Computed values

Crystal  Symmetry  System  Theory  Remark  Calculated band gap E_g [eV]  experiment
Rh  -  (0001) slab, thickness ≈ 11 Å, Co substituted for the outermost Rh  GGA-PBE  -  0.00  -
Mg2Ba  -  (10-10) slab, slab thickness of about 11 Å  r²SCAN  -  0.00  -
MoWC2(11-20)  P-6m2  film thickness 7.2 Å  GGA-PBEsol  -  0.00  bulk MoWC2 (hexagonal, P-6m2): band gap 0 eV (a metal, no gap)
GeSiO4  C2  -  GGA-PBEsol  -  4.27  -
AlBiO3  R3m  -  GGA-PBE  -  2.54  -
ZrHfBa2S6  P4/mmm  -  HSE06@PBE  -  1.58  -
LaC2  -  (001) slab, thickness ≈ 13 Å, Si substituted for the outermost C  PBE+D3(BJ)  -  0.00  -
ZnMgSSe(11-20)  P3m1  film thickness 6.1 Å  HSEsol  -  3.62  -
ScLuSiGeO7  P1  -  r²SCAN  -  5.22  -
GaIn5Te2Se4  Cm  isolated sheet, 2L  HSE06@PBE  -  1.34  -
Ga3Al3As2P4  Cm  -  PBE0@PBE  -  2.74  -
rhombohedral CrCl3  -  -  HSE  -  3.86  optical gap 1.76 eV (single crystal, low-temperature absorbance)
rutile CoF2(001)  -  film thickness 4.8 Å  GGA-PBEsol  -  0.00  -
BaTeO3  P2_1/m  -  HSE06@PBE  -  3.87  optical gap 3.8 eV (from a Tauc plot for direct transitions, at an unstated temperature, by diffuse reflectance, on a powder)
PdCoSi2(001)  P2_1  film thickness 9.3 Å  GGA-PBEsol  -  0.00  -
Rb4HCl3(110)  P4/mmm  film thickness 9.7 Å  HSE06@PBE  -  3.79  -
CuLiClBr(11-20)  P3m1  film thickness 3.9 Å  HSE  -  4.13  -
Ga5AlP5As  P1  -  r²SCAN  -  0.85  -
Mg2Pt3O8  R-3m  -  HSEsol  -  3.43  -
rock-salt AgCl  Fm-3m  (110) surface, 15.4 Å film  r2SCAN+rVV10  -  1.38  bulk AgCl (Fm-3m): band gap 3.3 eV (approximate)
NiFeMn(110)  Pmmm  film thickness 8.0 Å  GGA-PBEsol  doubtful  0.00  -
γ-AlLiO2(001)  -  film thickness 4.7 Å  HSE06@PBE  -  5.08  -
SnGeSe2  P2_1/m  isolated sheet, 2L  HSE06@PBE  -  1.15  -
CdMgGe2O6  R3  -  GGA-PBEsol  -  2.50  -
BiAgO2(010)  C2/m  film thickness 3.5 Å  GGA-PBEsol  -  1.98  -
SiC  P-6m2  -  r²SCAN  -  0.92  SiC (4H polytype, P63mc): band gap 3.26 eV
Ba3P4  Fdd2  -  r²SCAN  -  0.69  -
R-Nb2O5(110)  -  film thickness 11.0 Å  HSE06@PBE  -  4.28  bulk Nb2O5 (phase not stated): band gap 3.48 eV
MnNb  -  (010) slab, parent-cubic {110} orientation, thickness of about 11 Å, with replacement of the outermost manganese by chromium  GGA-PBEsol  -  0.00  -
CdI2-type MgI2  -  -  r2SCAN+D3(BJ)  -  4.11  -
TiGeSi  Fdd2  (100) surface, 4.9 Å film  GGA-PBE  -  0.00  -
SiGe2N4  I-42d  -  HSEsol  -  4.07  -